DFT results

## Na3TeF (Pm-3m)
G0W0+BSE results
RI at 589 nm (incl. excitons): 2.184

## L12 Pd3Sn (Pm-3m), under biaxial strain of +1.2% in the (001) plane
AM05 results
E_strain: 2.377 meV/atom
half-trace of the in-plane stress tensor (compression negative): 2.225 GPa

## hexagonal Sc3Pd2Ga3Si (P-62m)
PET-OMAD-S (machine-learned potential) results
compression modulus: 104 GPa

## tetragonal V2SiO5 (I41/amd)
HSE06 results
theoretical energy band gap: 2.27 eV

## rhombohedral InGa4P2As3 (R3m), P = 1 GPa
PBEsol results
frequency of the lowest Γ-point optical mode (negative values denote imaginary frequencies): 40.56 1/cm

## tetragonal Lu10CuAu (I4/mmm)
SOGGA results
N(E) within ~0.4 eV of EF: 1.247 states/eV per atom

## orthorhombic TaCo5 (Cmmm)
r2SCAN+rVV10 results
total magnetic moment per atom: 1.07 μ_B/atom

## rhombohedral CoNiGe4 (R-3m)
r²SCAN results
formation energy per atom: -0.08 eV/atom

## tetragonal InGa2AlAs4 (I-42m)
r2SCAN+SOC results
formation energy per atom: -0.48 eV/atom

## cubic Ca2AgAs (Fm-3m)
RPA@r2SCAN results
formation energy per atom: -0.72 eV/atom

## orthorhombic BaSr5Si2O10 (Fmm2), under biaxial strain of -1.2% in the (001) plane
PBEsol results
E_strain: 2.169 meV/atom
half-trace of the in-plane stress tensor (compression negative): -2.033 GPa

## monoclinic Sn2PbSiO8 (C2/m)
HSE06 results
theoretical energy band gap: 2.02 eV

## trigonal Mg2Al2S3Te2 (P-3m1)
vdW-DF-cx results
remark: without LO-TO splitting
highest Γ-point phonon frequency: 553 1/cm

## trigonal Zr2SnPtSe8 (P3m1), under biaxial strain of +2% in the (0001) plane
BEEF-vdW results
theoretical energy band gap: 0.25 eV

## trigonal Zr2VSe3Te3 (P3m1)
r2SCAN+rVV10 results
formation energy per atom: -1.10 eV/atom

## rock-salt CaO (Fm-3m)
PBEsol results
remark: without LO-TO splitting
highest Γ-point phonon frequency: 277 1/cm
lab value: highest zone-centre phonon = 295 cm⁻¹ (infrared dielectric response)